compound; symmetry; system; method; remark; maximum zone-center phonon frequency (no LO-TO splitting) [cm^-1]; lab value
Hf2VC3; P-3m1, trigonal; -; SevenNet-l3i5 (machine-learned potential); without LO-TO splitting; 642; -
rock-salt CuO; -; at 12 GPa; PET-MAD-S 1.6 (machine-learned potential); without LO-TO splitting; 424; CuO (monoclinic (tenorite), C2/c) at ambient pressure: highest zone-centre phonon 625 cm⁻¹ (powder, 300 K, Raman spectroscopy)